Computed values

With rVV10, we obtain for TiPt2S2Se4 (P3m1) (-0.5% biaxial strain in the (0001) plane) a lowest optical phonon frequency at Γ (imaginary shown as negative) of 26.44 cm⁻¹. Calculations on face-centered cubic platinum (-0.5% (110) biaxial strain) with hybrid DFT (HSE06) yield a V/N of 15 Å^3/atom. In experiments on unstrained Pt (Fm-3m), the volume is 15.09 Å³/atom (diffraction). Calculations on MoAlB4 (P6/mmm) (-0.8% uniaxial strain along [1-100]) with PET-OMat-S (machine-learned potential) yield a lowest optical phonon frequency at Γ (imaginary shown as negative) of 147.7 cm⁻¹. With r2SCAN+SOC, we obtain for HfNb3V2N6 (P3m1, trigonal) a calculated energy band gap of 0.0 eV. Calculations on TiPtPd2 (Cmcm, orthorhombic) (in the TiPtNi2 lattice) with DFT (r2SCAN) yield a density of electronic states g(E) within roughly 0.2 eV on either side of the Fermi level of 0.300 states/eV per atom. Calculations on Ba3Bi4O9 (R32, rhombohedral) with MACE-MPA-0 (machine-learned potential) (remark: without LO-TO splitting) yield a maximum zone-center phonon frequency (no LO-TO splitting) of 617 cm⁻¹. Calculations on ZnYAl4 (P-3m1, trigonal) with DFT (r2SCAN) yield a calculated energy band gap of 0.0 eV. With r2SCAN+D3(BJ)-ATM, we obtain for CsHSe (P21/m, monoclinic) (remark: without LO-TO splitting) a maximum zone-center phonon frequency (no LO-TO splitting) of 2372 cm⁻¹. Calculations on V4Rh4Ga2BiSb (I-4, tetragonal) with PET-MAD-S 1.6 (machine-learned potential) yield a C44 of 42.46 GPa, a ν_VRH of 0.374, a polycrystalline P-wave velocity of 4.907 km s⁻¹, a speed of sound (shear waves, polycrystal) of 2.202 km s⁻¹ and an elastic Debye temperature θD of 285.1 K. Calculations on R-niobia (C2/m, monoclinic) with DFT (r2SCAN) (remark: without LO-TO splitting) yield a maximum zone-center phonon frequency (no LO-TO splitting) of 826 cm⁻¹. In the lab, it shows a highest zone-centre phonon of 995 cm⁻¹ (N, 298 K). With DFT (LDA), we obtain for ZnBiBr (Cmcm, orthorhombic) (in the ZnBiI lattice) a calculated energy band gap of 0.0 eV. With GFN1-xTB (tight binding), we obtain for Pb4CdSe2Te3 (R3m) a C44 of 45.14 GPa, a ν_VRH of 0.334, a polycrystalline P-wave velocity of 3.630 km s⁻¹, a speed of sound (shear waves, polycrystal) of 1.812 km s⁻¹ and an elastic Debye temperature θD of 199.0 K. With DFT-PBEsol, we obtain for Sn2SeS (Cm) a highest Γ-point phonon frequency of the simulation cell of 274.0 cm⁻¹ and a SnS–SnSe mixing energy (I4/m endmembers as reference) of 5.261 meV/atom. Calculations on Cu2Sc2STe3 (C2, monoclinic) with PBEsol0+SOC yield a V/N of 23 Å^3/atom. Calculations on IrO2 (P42/mnm) with vdW-DF-cx (remark: without LO-TO splitting) yield a maximum zone-center phonon frequency (no LO-TO splitting) of 763 cm⁻¹. As measured, IrO2 (P42/mnm) has a highest zone-centre phonon of 752 cm⁻¹ (rutile, A1g, highest of Raman-active modes only, Raman scattering). Calculations on CuIn3P2Te2 (P-4m2, tetragonal) with HISS yield a V/N of 28 Å^3/atom. With DFT (r2SCAN), we obtain for Ni2PdCu3P6 (R-3, rhombohedral) a formation energy from the elements of -0.2 eV per atom. Calculations on CsO2F2 (C2/m, monoclinic) (in the RbO2F2 lattice) with DFT-PBEsol yield a density of electronic states g(E) within roughly 0.2 eV on either side of the Fermi level of 0.844 states/eV per atom. With DFT (r2SCAN), we obtain for CaSb2SnO6 (R3, rhombohedral) (remark: doubtful) a static εr of 8. With DFT-PBEsol, we obtain for aluminium tantalate (AlTaO4) (C2/m, monoclinic) a lowest optical phonon frequency at Γ (imaginary shown as negative) of 93.21 cm⁻¹, a mean κ_lat (T = 300 K) of 16.48 W m-1 K-1 and an isotropic average of the lattice thermal conductivity tensor at room temperature in the absence of isotopic disorder of 16.49 W m-1 K-1. In experiments on it, the thermal conductivity is 3.9 W/(m K) (polycrystal, 94.5% dense, 298 K, laser flash with DSC heat capacity). With DFT (r2SCAN), we obtain for Li2CdSiSe2STe (Cm, monoclinic) a static εr of 8. Calculations on Nb2TiAu2 (I4/mmm, tetragonal) with r2SCAN-L yield a formation energy from the elements of -0.1 eV per atom. With HISS, we obtain for CoAsO4 (C2/m, monoclinic) a calculated energy band gap of 5.4 eV. With PET-OMat-S (machine-learned potential), we obtain for SrPd2In (P63/mmc) (+1% uniaxial strain along [11-20]) (remark: without LO-TO splitting) a maximum zone-center phonon frequency (no LO-TO splitting) of 171 cm⁻¹.